First-principles data

With DFT-PBE, we obtain for ZnTe a volume of 29.5 Å³ per atom. Experiment gives it a volume of 28.08 Å³/atom (diffraction). Calculations on trigonal Ga2Al2Se3S (P3m1, no. 156) (at 1.5 GPa) with PET-OMAD-S+D3(BJ) (machine-learned potential) yield a volume of 21.6 Å³ per atom. Calculations on NiAs-type TiS (+3% uniaxial strain along [11-20]) with DFT-PBE yield a volume of 15.1 Å³ per atom. Experiment gives unstrained TiS (P63/mmc) a volume of 15.18 Å³/atom (diffraction). Calculations on sinoite (Si2N2O) with PBE+D3(BJ) yield a volume of 11.7 Å³ per atom. Measurements on it find a volume of 11.81 Å³/atom (diffraction).